{"formula": "TlBi2S4Cl", "sg": "C2/m", "case": "at a pressure of 1.5 GPa", "xc": "PET-MAD-S 1.6 (machine-learned potential)", "V/N [Å^3/atom]": 23.5}
{"formula": "Cr3SnO8", "sg": "P2", "xc": "DFT-r2SCAN", "crystallographic density Dx [g/cm3]": 5.548, "average nearest-neighbor distance [Å]": 1.902, "lattice parameter a [Å]": 4.403, "b-axis length [Å]": 5.489, "c [Å]": 4.988, "lattice parameter β (conventional cell) [deg]": 91.13}
{"formula": "Ba2YZrO6 (barium yttrium zirconium oxide)", "sg": "C2/m", "xc": "MACE-MPA-0 (machine-learned potential)", "remark": "without LO-TO splitting", "highest Γ-point phonon frequency [1/cm]": 664}
{"formula": "Mg-Pd-Zn compound MgPd4Zn3", "sg": "P4/mmm", "xc": "MACE-MPA-0 (machine-learned potential)", "remark": "without LO-TO splitting", "highest Γ-point phonon frequency [1/cm]": 263}
{"formula": "U-Ni-Cu compound UNiCu4", "sg": "F-43m", "xc": "DFT-r2SCAN", "bulk modulus B0 [GPa]": 164}
{"formula": "Sr-Au-Ga compound Sr2AuGa", "sg": "R3m", "xc": "DFT-r2SCAN", "E_f [eV/atom]": -0.59}
{"formula": "Rh-Ni-Al compound Rh5NiAl6", "sg": "Cmmm", "xc": "optB86b-vdW", "remark": "doubtful: it includes the strain energy of another functional's geometry", "E_f [eV/atom]": -0.98}
{"formula": "K3AlF6 (potassium aluminum fluoride)", "sg": "R-3", "xc": "MS2", "electron effective mass m* [mₑ]": 0.56}
{"formula": "WAs2", "sg": "C2/m", "xc": "DFT-r2SCAN", "lattice parameter a [Å]": 9.080, "b-axis length [Å]": 3.351, "c [Å]": 7.716, "crystallographic density Dx [g/cm3]": 10.84, "average nearest-neighbor distance [Å]": 2.544, "lattice parameter β (conventional cell) [deg]": 119.4, "experimental value": "a = 9.079, b = 3.318, c = 7.692 Å (on the paper's own axes)"}
{"formula": "BaZr4O9 (barium zirconium oxide)", "sg": "Pmmn", "case": "at the lattice parameters of BaTi4O9", "xc": "DFT-HSE06", "calculated E_gap [eV]": 4.58}
{"formula": "W3B4 (tungsten boride)", "sg": "Immm", "xc": "DFT-PBEsol", "electronic DOS in a window of about ±0.2 eV centered on the Fermi energy [states/eV per atom]": 0.375}
{"formula": "Al3B3As4Sb2", "sg": "P3m1", "xc": "MACE-MPA-0 (machine-learned potential)", "arithmetic mean of the Voigt and Reuss shear moduli [GPa]": 28.27, "polycrystalline Young's modulus (Hill) [GPa]": 75.13, "second-order elastic constant C11 [GPa]": 100.9, "second-order elastic constant C12 [GPa]": 47.79, "second-order elastic constant C13 [GPa]": 54.60, "second-order elastic constant C33 [GPa]": 158.8}
{"formula": "Sc-Pd-Cd compound ScPd2Cd", "sg": "Fm-3m", "xc": "DFT (LDA)", "V/N [Å^3/atom]": 16.3}
{"formula": "Sc-Ir-Cu compound Sc4IrCu3", "sg": "P4/mmm", "xc": "DFT-r2SCAN", "bulk modulus B0 [GPa]": 110}
{"formula": "AlB2-type TaB2", "sg": "P6/mmm", "xc": "PET-OMat-S (machine-learned potential)", "E_f [eV/atom]": -0.64, "experimental value": "formation enthalpy = -209.3 kJ/mol, or -0.7231 eV/atom (hexagonal)"}
{"formula": "Pt-Sn compound Pt3Sn", "sg": "Pmmn", "case": "at the lattice parameters of Ni3Sn", "xc": "BLYP", "electronic DOS in a window of about ±0.2 eV centered on the Fermi energy [states/eV per atom]": 0.302}
{"formula": "AgCaTeF", "sg": "P4/nmm", "case": "uniaxial strain ∥ [001]: -1%", "xc": "PET-MAD-S 1.6 (machine-learned potential)", "V/N [Å^3/atom]": 20.9}
{"formula": "Hf6SnBi2", "sg": "P-62m", "case": "+3% uniaxial strain along [0001]", "xc": "DFT-HSE06", "calculated E_gap [eV]": 0.00}
{"formula": "Cr2TaHfC4 (chromium tantalum hafnium carbide)", "sg": "P2/m", "xc": "DFT-r2SCAN", "remark": "not the ground state", "electronic DOS in a window of about ±0.2 eV centered on the Fermi energy [states/eV per atom]": 0.336, "spin polarisation of the electronic states near the Fermi level [%]": 56.94, "arithmetic mean of the Voigt and Reuss shear moduli [GPa]": 188.8, "polycrystalline Young's modulus (Hill) [GPa]": 453.7, "largest atomic spin magnetic moment [μB]": 2.283, "ν_VRH": 0.202}
{"formula": "Zr-Mn compound Zr2Mn", "sg": "I4/mmm", "xc": "MACE-MPA-0 (machine-learned potential)", "second-order elastic constant C44 [GPa]": 27.67, "ν_VRH": 0.364, "aggregate compressional wave velocity VP [km/s]": 4.352, "aggregate shear-wave velocity VS [km/s]": 2.014, "ΘD (elastic) [K]": 254.9}
{"formula": "Pb3SeO6", "sg": "R-3", "case": "on the lattice of Ba3SeO6", "xc": "DFT-r2SCAN", "electron effective mass m* [mₑ]": 0.48}
{"formula": "ZnTl2CdF6 (zinc thallium cadmium fluoride)", "sg": "P4/mmm", "case": "at a pressure of 3 GPa", "xc": "DFT-HSE06", "calculated smallest valence-to-conduction band gap at the same k-point [eV]": 5.209}
{"formula": "CuSrTeO6", "sg": "P-31m", "xc": "DFT-r2SCAN", "net magnetization [μ_B/atom]": 0.06}
{"formula": "SnC", "sg": "R3m", "xc": "DFT-HSE06", "calculated smallest valence-to-conduction band gap at the same k-point [eV]": 1.699}